Simulation summary

ordered Cd₀.₂Zn₀.₈Se (I4̄m2)
functional: MACE-MPA-0 (machine-learned potential)
volume: 25 Å³ per atom

delta-tungsten mononitride
functional: GGA-PBEsol
volume: 10 Å³ per atom
experimental value: volume 10.23 Å³/atom (diffraction)

GaSc₂N₃ (P3̄m1)
functional: PET-OMAD-S (machine-learned potential)
volume: 11 Å³ per atom

In₃GaSe₃S (P3m1), +2% biaxial strain in the (0001) plane
functional: rVV10
volume: 29 Å³ per atom

Mg10AlBi (C2)
functional: SevenNet-0 (machine-learned potential)
volume: 23 Å³ per atom

InGaTe2 (P-3m1)
functional: PBE+D3(BJ)
volume: 33 Å³ per atom

germanium disulphide (P4₂/nmc)
functional: PBE+D3(BJ)
volume: 22 Å³ per atom
experimental value: GeS2 (I-42d): volume 22.88 Å³/atom (diffraction)

L21 MnNi₂Ge, -1.5% uniaxial strain along [001]
functional: GGA-PBEsol
volume: 12 Å³ per atom

hexagonal close-packed palladium, at 4.5 GPa
functional: SevenNet-l3i5 (machine-learned potential)
volume: 15 Å³ per atom
experimental value: Pd (Fm-3m) at ambient pressure: volume 14.75 Å³/atom (diffraction)

AgAu₄Pd (P6̄m2)
functional: GGA-PBE
volume: 18 Å³ per atom

AlInGa₂S₆ (R3), -1.2% biaxial strain in the (0001) plane
functional: GGA-PBEsol
volume: 19 Å³ per atom

CuSnO3 (R-3)
functional: MACE-MPA-0 (machine-learned potential)
volume: 12 Å³ per atom

AlBNAs (P3m1)
functional: r2SCAN+rVV10
volume: 15 Å³ per atom

Ti₂HfMoC₄ (P2/m)
functional: GGA-PBE
volume: 11 Å³ per atom

rutile HfO2 (P42/mnm)
functional: r²SCAN
volume: 13 Å³ per atom
experimental value: HfO2 (P21/c): volume 11.53 Å³/atom (diffraction)

Ca₂Sb (I4/mmm)
functional: r²SCAN
volume: 32 Å³ per atom
experimental value: Ca2Sb (I4mm): volume 30.04 Å³/atom (diffraction)

ZnSn₃O₄ (P4mm)
functional: DFT-LDA
volume: 17 Å³ per atom

ordered Ga₀.₅Al₀.₅P (P3m1), at 2 GPa
functional: PBE+D3(BJ)
volume: 20 Å³ per atom

Pt₆GeSi₂ (P6̄), +1.5% biaxial strain in the (0001) plane
functional: GGA-PBEsol
volume: 15 Å³ per atom

Ga₂AlNP₂ (Imm2)
functional: GGA-PBEsol
volume: 17 Å³ per atom

SnGeC14 (Imm2)
functional: PET-MAD-S 1.6 (machine-learned potential)
volume: 8 Å³ per atom

Y4InN5 (Immm)
functional: GGA-PBEsol
volume: 14 Å³ per atom

zinc monoxide (P4₂/mnm)
functional: PBE+D3(BJ)
volume: 13 Å³ per atom
experimental value: ZnO (P63mc): volume 11.90 Å³/atom (293 K, diffraction)

copper monoxide (P4₂/mmc), +2.4% biaxial strain in the (001) plane
functional: GGA-PBEsol
volume: 11 Å³ per atom
experimental value: unstrained CuO (C2/c): volume 10.13 Å³/atom (diffraction)

Al₃As₃N₈ (Pm)
functional: GGA-PBEsol
volume: 12 Å³ per atom

CuWS₃Se (P3m1), at 3 GPa
functional: rev-vdW-DF2
volume: 17 Å³ per atom

face-centered cubic titanium
functional: AM05
volume: 17 Å³ per atom
experimental value: Ti (P63/mmc): volume 17.66 Å³/atom (diffraction)

In3As2Sb (Imm2)
functional: PET-OMat-S (machine-learned potential)
volume: 32 Å³ per atom

ordered Sc₀.₅Ga₀.₅N (P3m1)
functional: DFT-LDA
volume: 12 Å³ per atom

cadmium germanium nitride (P3m1)
functional: GGA-PBE
volume: 14 Å³ per atom

Al₄TeSeP₂ (Fmm2)
functional: GGA-PBEsol
volume: 21 Å³ per atom

Ge₂C₃ (R3m)
functional: rVV10
volume: 12 Å³ per atom